Computed values

| Compound | Symmetry | Case | Functional | Remark | Result | experiment |
|---|---|---|---|---|---|---|
| TlSc4N3 | P63/mmc | - | DFT-r2SCAN | - | bulk modulus K 143 GPa | - |
| Mn3(SeO3)4 | P21/c | - | r2SCAN+U+rVV10 | - | ρ 4.28 g/cm³; energy above the lowest-energy combination of other phases 18 meV per atom | - |
| Ba₂Rh₂Sn | C2/c, no. 15 | - | r2SCAN+rVV10, from the Fermi surface | - | average plasma frequency ω_p 2.54 eV | - |
| Sr2Al2SiO7 | P21 | - | DFT-r2SCAN | - | net spin moment 0.00 μ_B/atom | - |
| ZrNiSb | Pnma, no. 62 | - | DFT-r2SCAN | - | rigidity modulus 59 GPa; E 156 GPa | - |
| (151)-oriented Pd₅B surface | C2/m, no. 12 | - | DFT-r2SCAN | - | E_surf 1.59 J/m^2 | - |
| Na₆MgBr₈ | Fm3̄m, no. 225 | - | DFT-HSE06 | - | calculated E_g^dir 5.42 eV; ρ 3.14 g/cm³; energy above the lowest-energy combination of other phases -3 meV per atom | - |
| Ca2NiWO6 | P21/c | temperature: 300 | DFT-HSE06 | - | relative weight of the four-phonon channel in the scattering of phonons that carry heat, from HSE06-based Boltzmann transport at 300 K 6.3 %; HSE06 BTE mean free path Λ_50 at 50% thermal conductivity accumulation at 300 K 31.4 nm | - |
| (101)-oriented AgZn₂InS₄ surface | I4̄2m, no. 121 | - | DFT-r2SCAN | - | E_surf 0.52 J/m^2 | - |
| Bi3SbS6 | P21/m | - | r2SCAN+rVV10 | - | ρ 6.24 g/cm³; energy above the lowest-energy combination of other phases 3 meV per atom; cohesive energy E_c 3.31 eV per atom | - |
| Pt₄SeS₃ | I4̄2m, no. 121 | - | DFT-r2SCAN | without LO-TO splitting | highest phonon wavenumber at q = 0 (without LO–TO splitting) 442 cm-1 | - |
| NbW₄ | C2/m, no. 12 | - | DFT-r2SCAN | - | rigidity modulus 134 GPa; E 348 GPa | - |
| (001)-oriented Ba₃NbAs₃O surface | Pnma, no. 62 | - | r2SCAN+rVV10 | - | IP 3.41 eV | - |
| Cs₂Rb₄O | I4/mmm, no. 139 | - | DFT-r2SCAN | - | ρ 1.94 g/cm³; energy above the lowest-energy combination of other phases 52 meV per atom; cohesive energy E_c 1.47 eV per atom; DOS(E_F) 0.55 per eV per atom | - |
| MgB₉N | R3̄m, no. 166 | - | DFT-HSE06 | - | E_f -0.41 eV per atom | - |
| antiperovskite Sc3InN | Pm-3m | - | DFT-r2SCAN | - | r2SCAN resistivity of a square wire of width 8 nm at 300 K, including any spin-orbit correction 49.1 μΩ·cm; Drude relaxation time at 300 K (r2SCAN, with any spin-orbit correction) 25.9 fs; phonon-limited resistivity at 77 K from the Ziman formula (r2SCAN, including any spin-orbit correction) 1.60 μΩ·cm; plasma frequency ω_p (r²SCAN, with any spin-orbit correction) 2.97 eV; r2SCAN phonon-limited temperature coefficient of resistivity α at 300 K with any correction for spin-orbit coupling 0.423 % per K; maximum-to-minimum directional resistivity ratio from r2SCAN with any spin-orbit coupling correction 1.00 | - |
| calcium bismuth tantalate | I4/mmm, no. 139 | start: r²SCAN | G0W0 from r2SCAN | - | minimum direct G0W0 band gap (r2SCAN starting point) 4.30 eV; r2SCAN-based G0W0 direct–fundamental gap difference 0.58 eV | - |
| LaPdIn2 | Cmcm | - | DFT-r2SCAN | - | net spin moment 0.00 μ_B/atom | - |
| (111)-oriented LiAg₃O₄ surface | P1̄, no. 2 | - | DFT-r2SCAN | - | E_surf 0.74 J/m^2 | - |
| KSnAs | P6₃mc, no. 186 | - | Boltzmann equation in r2SCAN+rVV10 | - | off-diagonal share of the lattice thermal conductivity at 300 K from r2SCAN Boltzmann transport 2.04 %; κ_L,max/κ_L,min (r2SCAN+vdW, 300 K) 1.85; κ_lat along the lowest-conductivity axis (T = 300 K, r2SCAN+rVV10) 2.19 W m-1 K-1; mean fractional phonon linewidth ⟨Γ/ω⟩ at T = 300 K from vdW-corrected r²SCAN 1.5 %; r2SCAN BTE lattice thermal conductivity at 300 K, averaged over x, y and z 3.43 W m-1 K-1 | - |
| C2H5N3S2 | P21 | - | r2SCAN+rVV10 | - | bulk modulus K 19 GPa | - |
| Sr₂CaGe₂N₂ | P2₁/m, no. 11 | - | DFT-r2SCAN | - | r2SCAN product λ⟨ω²⟩ of EPC constant and mean square phonon frequency 213 meV²; logarithmic average phonon frequency ω_log in r2SCAN 21.7 meV | - |
| 14H-carborundum | P3m1, no. 156 | - | DFT-r2SCAN | - | average volume per atom 10.3 A^3/atom | volume = 10.35 Å³/atom (diffraction) |
| α-CuVO3 | R-3 | (13-41) surface | DFT-r2SCAN | - | E_surf 0.47 J/m^2 | - |